Band gap, by material and method

vacancy-ordered double perovskite Cs2PtCl6 (Fm-3m)
- calculated, GW (G0W0@PBE): 4.37 eV
- calculated, DFT-LDA: 1.84 eV
- calculated, r2SCAN meta-GGA: 2.29 eV
- calculated, PBE0: 4.22 eV
- calculated, GW (G0W0@PBEsol): 4.31 eV
- calculated, DFT (PBEsol): 1.96 eV
- calculated, GW (G0W0@r2SCAN): 4.48 eV
- calculated, HSE06 hybrid DFT: 3.42 eV
- expt.: 2.16 eV (optical gap, powder)

Pb2Ti4O9F2 (C2/m)
- calculated, DFT-LDA: 2.29 eV
- calculated, r2SCAN meta-GGA: 2.73 eV
- calculated, GLLB-SC: 4.13 eV
- calculated, DFT (PBEsol): 2.32 eV
- calculated, r2SCAN+rVV10: 2.72 eV
- calculated, PBE0: 4.48 eV
- calculated, HSEsol: 3.65 eV
- calculated, HSE06 hybrid DFT: 3.74 eV
- expt.: 3.0 eV (optical gap, at an unstated temperature, by diffuse reflectance spectroscopy)

USbTe (P4/nmm)
- calculated, AM05: 0.00 eV
- calculated, HSE06 hybrid DFT: 0.00 eV
- calculated, DFT (PBEsol): 0.00 eV
- calculated, DFT-LDA: 0.00 eV
- calculated, DFT (PBE): 0.00 eV
- calculated, TM: 0.00 eV
- calculated, r2SCAN meta-GGA: 0.00 eV
- calculated, LDA (VWN): 0.00 eV
- expt.: 0 eV (a metal, no gap)

BaAg2SnSe4 (I222)
- calculated, r2SCAN meta-GGA: 0.50 eV
- calculated, PBE0: 1.39 eV
- calculated, r2SCAN+rVV10: 0.38 eV
- calculated, DFT (PBEsol): 0.00 eV
- calculated, PW91: 0.17 eV
- calculated, HSE06 hybrid DFT: 0.87 eV
- calculated, DD-RSH-CAM with spin-orbit coupling: 1.41 eV
- calculated, DFT (PBE): 0.19 eV
- expt.: 1.42 eV (298 K, diffuse reflectance)